- MgAlSi in P-62m: DFT (r2SCAN) net moment 0.00 μB per atom
- MgCa2N in R-3m: r2SCAN+rVV10 width of the clear window above the lowest plasmon 0.00 eV, width of the hyperbolic range of photon energy 1.65 eV, chroma C* 16, lightness L* 76, redness a* 7, yellowness b* 14
- Heusler SnMnNi2: DFT (r2SCAN) energy of formation -0.24 eV per atom [measured: formation enthalpy = -119 kJ/mol, or -0.308 eV per atom (give or take 0.03, by high-temperature direct reaction calorimetry)]
- Sn2HfSeS5 in P3m1: an optimally tuned hybrid (PBE-based) tuned share of exact exchange at short range 32.1 %, spread of the Wannier function that it's tuned on 2.69 Å²
- Ta2Si2N5 in P-6m2: r2SCAN+rVV10, from the optical spectrum plasma energy of the free electrons 2.11 eV
- Li5NCl2 in R-3m: the Bethe-Salpeter equation (on r2SCAN's bands) binding energy of the lowest singlet exciton by the Bethe-Salpeter equation 0.473 eV, height of the first bright exciton above the lowest singlet 0.000 meV, total oscillator strength of the first bright exciton 1.05 per nm³, height of the lowest singlet exciton above the lowest triplet 68.9 meV
- AlTi2O5 in Cmcm: DFT (r2SCAN) width of the clear window above the lowest plasmon 0.00 eV, width of the hyperbolic range of photon energy 0.00 eV, chroma C* 8, lightness L* 37, redness a* -2, yellowness b* -8
- alpha-germanium monotelluride: optB86b-vdW energy of formation -0.10 eV per atom [measured: formation enthalpy = -33.5 kJ/mol]
- K6BaP8O20 in P-1: r2SCAN+rVV10 volume 17.2 Å³ per atom
- Ta2SrCl12 in I-42d: r2SCAN+rVV10 volume 31.5 Å³ per atom
- (NF4)(BrF4) in I-4: the Bethe-Salpeter equation for an X-ray absorption spectrum (on r2SCAN's bands) cross-section at the first peak of the N K edge by the Bethe-Salpeter equation 30.517 Mb
- Al4ZnNi2Ti in I4/mmm: DFT (r2SCAN) resistivity at 300 K 18.4 μΩ cm
- Ga3PdSr in Cmcm: DFT (r2SCAN) width of the hyperbolic range of photon energy 0.00 eV, chroma C* 11, lightness L* 82, redness a* -1, yellowness b* 11, least plasma energy over polarisations 3.66 eV
- Sr3Si2N2 in P21/m: DFT (r2SCAN) computed band gap 0.00 eV
- MoW2S6 in Cm: r2SCAN+D4 holes' least distance to the next band, among the states near their edge 0.58 eV, hole mass in the lightest direction 0.77 mₑ, hole mass in the heaviest direction 0.84 mₑ, holes' distance to the next band at their edge 0.67 eV, mean electron mass within the layers 0.41 mₑ
- ZnLiNaS2 in P3m1: evGW0 computed band gap 4.08 eV [measured: ZnLiNaS2 (alloy, P-3m1): band gap = 3.41 eV (UV-Vis transmission)]
- Ca2Pd in P-62m: DFT (PBEsol) net moment 0.00 μB per atom
- CdHg2Cl4 in C2/m: HSE06+D3 computed least direct gap 4.20 eV, density 6.03 g/cm³
- AlGe2HTe in P3m1: r2SCAN+rVV10 mean electron mass 0.09 electron masses
- WNb2 in I4/mmm: PBEsol with the coupling to phonons Sommerfeld coefficient γ 10.46 mJ/(mol K²)
- Pb(SCN)Cl in P-1: DFT (r2SCAN) energy of formation -0.38 eV per atom
- LiCeCu2P2 in P-3m1: DFT (r2SCAN) density 5.96 g/cm³, cohesive energy 4.23 eV/atom
- CaC2-type lutetium dicarbide: r2SCANh net moment 0.00 μB per atom
- AlBaNaH6 in F-43m: GW (G0W0 from r2SCAN) computed band gap 5.07 eV
- Pt2Te3 in R-3m: rev-vdW-DF2 net moment 0.00 μB per atom
- columbite-type Ti2ZrO6: r2SCAN with independent particles and HSE06's gap, at long wavelengths long-wave birefringence by independent particles 0.148, long-wave refractive index by independent particles 2.29
- tin(II) sulfide in R3: DFT (r2SCAN) net moment 0.00 μB per atom
- phosphonitrile chloride in P3121: r2SCAN+D4 field gradient Vzz at Cl 28.93 10²¹ V/m², asymmetry η of the gradient at Cl 0.06, quadrupole resonance frequency of ³⁵Cl 28.59 MHz, quadrupole coupling of ³⁵Cl 57.15 MHz
- SnPd5Si in P4/mmm: DFT (r2SCAN) volume 15.7 Å³ per atom
- Pb2In2YbBa in P-6m2: DFT (r2SCAN) volume 32.8 Å³ per atom
- Sn2AcKO6 in Cm: DFT (r2SCAN) density 7.34 g/cm³, energy above competing phases -4 meV/atom, cohesive energy 5.15 eV/atom
- ScZn2KS4 in P-3m1: DFT (r2SCAN) energy of formation -1.49 eV per atom